{"formula": "wurtzite InSb", "sg": "P63mc", "xc": "B3LYP", "calculated minimum direct energy gap [eV]": 0.405, "experiment": "InSb (zinc blende, F-43m): band gap 0.17 eV (300 K, infrared absorption)"}
{"formula": "perovskite KMgF3", "sg": "Pm-3m", "xc": "r2SCAN", "calculated minimum direct energy gap [eV]": 8.660}
{"formula": "AlNbO4", "sg": "P-4m2, #115", "case": "in the GaNbO4 lattice", "xc": "GW (G0W0@PBE)", "calculated minimum direct energy gap [eV]": 3.470}
{"formula": "AgCu3O2", "sg": "R-3m, #166", "xc": "LDA (VWN)", "calculated minimum direct energy gap [eV]": 0.786}
{"formula": "Y2Sc3GaN6", "sg": "Cm, #8", "case": "in the Y2Sc3InN6 lattice", "xc": "PBEsol", "calculated minimum direct energy gap [eV]": 0.788}
{"formula": "BeZnS2", "sg": "P3m1, #156", "xc": "HSE06", "calculated minimum direct energy gap [eV]": 4.229}
{"formula": "SnGeO4", "sg": "I-4m2, #119", "case": "+2.4% [001] uniaxial strain", "xc": "PBE+D3(BJ)", "calculated minimum direct energy gap [eV]": 1.096}
{"formula": "SiO2", "sg": "P6522", "case": "+0.75% uniaxial strain along [0001]", "xc": "HSE06", "calculated minimum direct energy gap [eV]": 7.509, "experiment": "unstrained SiO2 (P42/mnm): optical gap 8.75 eV (single crystal, 290 K, optical absorption threshold)"}
{"formula": "CuGaSeTe", "sg": "Cc, #9", "xc": "PBEsol", "remark": "doubtful: the gap is so narrow that the bands may be crossed or inverted", "calculated minimum direct energy gap [eV]": 0.036, "experiment": "CuGaSeTe (I-42d): band gap 1.5 eV (film, optical transmittance and reflectance)"}
{"formula": "In3P2As", "sg": "I-4m2, #119", "xc": "r2SCAN+D4", "calculated minimum direct energy gap [eV]": 0.739}
{"formula": "CsGeI2Br", "sg": "Pmmm, #47", "xc": "PBE", "calculated minimum direct energy gap [eV]": 1.887}
{"formula": "Cs2SiF6", "sg": "Fm-3m, #225", "case": "-1% [111] uniaxial strain", "xc": "PBEsol", "calculated minimum direct energy gap [eV]": 7.213}
{"formula": "BeHg3Zn2S6", "sg": "Cm", "xc": "HSE06@PBE", "calculated minimum direct energy gap [eV]": 1.490}
{"formula": "S", "sg": "P3221, #154", "xc": "PBE+D4", "calculated minimum direct energy gap [eV]": 2.170}
{"formula": "Pb3HfTi2O9", "sg": "P-3m1, #164", "xc": "PBE", "calculated minimum direct energy gap [eV]": 2.263}
{"formula": "MgGeO3", "sg": "R32", "case": "+1.6% biaxial strain in the (11-20) plane", "xc": "mBJ", "calculated minimum direct energy gap [eV]": 4.705, "experiment": "unstrained MgGeO3 (Pbca): optical gap 5.68 eV (polycrystal, 295 K, diffuse reflectance)"}